Within mBJ, NaY2FeO6 [R-3] (-1.5% uniaxial strain along [0001]) is found to have a net magnetic moment μ of 0.3 μB per atom.
PbPTe₃ [P2₁/c] was studied in PBEsol, where its E_form equals -0.1 eV/atom.
CdAl₁₃Co₂ [Amm2] (-0.5% biaxial strain parallel to (001)) was studied in CHGNet 0.3.0 (machine-learned potential) (remark: doubtful: it relaxed to a cell whose proportions differ from the given one's by over 8%), where its average volume per atom equals 17 Å³ per atom.
Within r2SCAN, GaInHgTe₄ [I4̄] is found to have a lowest q = 0 optical phonon frequency ν_opt (minus sign if imaginary) of 39.14 cm^-1.
VMgB₃O₇ [Cmme] was studied in r2SCAN, where its net magnetic moment μ equals 0.0 μB per atom.
WSiC₂ [R3m] was studied in MACE-MPA-0 (machine-learned potential), where its Hill-averaged shear modulus G_H equals 87.22 GPa, its Hill Young's modulus E_H equals 224.5 GPa, its c11 equals 316.9 GPa, its c12 equals 85.35 GPa, its c13 equals 123.3 GPa and its c33 equals 282.0 GPa.
PbCdS2 [Cm] (-2.25% uniaxial strain along [001]) was studied in PBE, where its computed electronic band gap equals 1.0 eV.
Within HSE06@PBE, Mg7ZnO8 [Cmmm] is found to have a computed electronic band gap of 5.7 eV.
PtNi₃ [Pm3̄m] (constrained to the Ni₃Fe lattice) was studied in PBE, where its electronic DOS in a window of about ±0.2 eV centered on the Fermi energy equals 1.471 states/eV per atom, its spin polarization around the Fermi energy equals -66.20 % and its highest spin magnetic moment among all atomic sites equals 0.698 Bohr magnetons.
Within r²SCAN+D3(BJ), WTaSSe₃ [Pm] is found to have an electronic DOS in a window of about ±0.4 eV centered on the Fermi energy of 0.302 states/eV per atom.
MgGeO₂ [Cmc2₁] was studied in PBE, where its a-axis lattice constant equals 4.312 angstrom, its lattice parameter b equals 4.600 angstrom, its unit-cell edge length c equals 9.986 angstrom, its mass per unit volume equals 4.323 g cm⁻³ and its average distance from each atom to its closest neighbor equals 1.944 angstrom.
Within PBEsol, Al₂InSb₃ [P3m1] is found to have an average volume per atom of 32 Å³ per atom.
Pd3Ag3Sn2 [Pmm2] was studied in PET-MAD-S 1.6 (machine-learned potential) (remark: without LO-TO splitting), where its highest Γ-point phonon frequency equals 177 cm^-1.
WPbS₃Se [P3m1] (constrained to the SnWS₃Se lattice) was studied in rev-vdW-DF2, where its average distance from each atom to its closest neighbor equals 2.587 angstrom and its mean distance between the lead site and the 6 closest atoms equals 2.736 angstrom.
Within PBEsol, AgCu2Al [R3m] (at 4.5 GPa) is found to have an electronic DOS in a window of about ±0.2 eV centered on the Fermi energy of 0.265 states/eV per atom.
Within PBE, LaAsTe [Pnma] is found to have an average volume per atom of 29 Å³ per atom. In the lab, it shows a volume of 28.05 Å³/atom (153 K, diffraction).
SrB6 [Pm-3m] (on the lattice of LaB6) was studied in PET-OMAD-S (machine-learned potential), where its lowest q = 0 optical phonon frequency ν_opt (minus sign if imaginary) equals 215.2 cm^-1.
SbNb2PO10 [Pm] was studied in PBEsol, where its computed electronic band gap equals 0.3 eV.
L12 AuAg₃ [Pm3̄m] was studied in MACE-MPA-0 (machine-learned potential), where its lowest q = 0 optical phonon frequency ν_opt (minus sign if imaginary) equals 87.21 cm^-1.
GaTe [P6₃/mmc] was studied in rev-vdW-DF2 (remark: doubtful), where its electronic DOS in a window of about ±0.2 eV centered on the Fermi energy equals 0.351 states/eV per atom and its average band velocity magnitude at E_F equals 7.360 10⁵ m/s.
Within PBE, an atomically thin sheet of Y₂C₂IBr (uniaxial ΔL/L_0 = -3% along the in-plane direction orthogonal to a shortest lattice vector) is found to have an a-axis lattice constant of 3.852 angstrom, a lattice parameter b of 6.957 angstrom, an average distance from each atom to its closest neighbor of 2.216 angstrom, a z_max − z_min of the atomic positions of 6.919 angstrom, a shortest bond length from Br to its first coordination sphere of 2.896 angstrom and a longest Br–X distance (X = first-shell neighbor) of 3.044 angstrom.
Within LDA, Sn₃C₂Ge [P3m1] is found to have an electronic DOS in a window of about ±0.4 eV centered on the Fermi energy of 0.204 states/eV per atom.
ZnCdMg₂Te₄ [P3m1] was studied in PW91, where its m_h* (harmonic average over directions) equals 0.320 m_e.
tetragonal ZrO₂ was studied in PBEsol, where its computed electronic band gap equals 4.0 eV. As measured, it has a band gap of 5.8 eV (tetragonal).
Within PBEsol, SnO₂ [P3₂21] is found to have an average volume per atom of 16 Å³ per atom. Experiment gives SnO2 (P42/mnm) a volume of 11.91 Å³/atom (diffraction).
Within PBE+U, MnIr₂Ba₃O₉ [P6₃/mmc] is found to have an E_form of -2.2 eV/atom.
Within PET-OMat-S (machine-learned potential), Co₁₂NbTi₃ [Cmmm] is found to have an E_form of -0.2 eV/atom.
Within PBEsol, cristobalite-type BPO4 [I-4] (+1.5% biaxial strain in the (001) plane) is found to have a lowest q = 0 optical phonon frequency ν_opt (minus sign if imaginary) of 216.9 cm^-1.
Within PBEsol, Zn₄MgO₅ [I4̄] (+2% biaxial strain parallel to (001)) is found to have an average electron effective mass of 0.19 m_e.
Within PBEsol, cubic HfO₂ [Fm3̄m] is found to have a Hill-averaged shear modulus G_H of 91.82 GPa, a Hill Young's modulus E_H of 244.8 GPa, a c11 of 564.5 GPa, a c12 of 83.67 GPa and a c44 of 41.79 GPa. Experimentally, HfO2 (P21/c) has a shear modulus of 109.2 GPa (powder, sonic resonance at room temperature). Experimentally, HfO2 (monoclinic, P21/c) has a Young's modulus of 240 GPa (298 K).
Within LDA, Sc3AlB2N6 [Cm] is found to have an average volume per atom of 12 Å³ per atom.
Within PBEsol, Zn₂AgCo [P4/mmm] (-0.5% biaxial strain parallel to (001)) (remark: doubtful) is found to have an electronic DOS in a window of about ±0.2 eV centered on the Fermi energy of 0.537 states/eV per atom.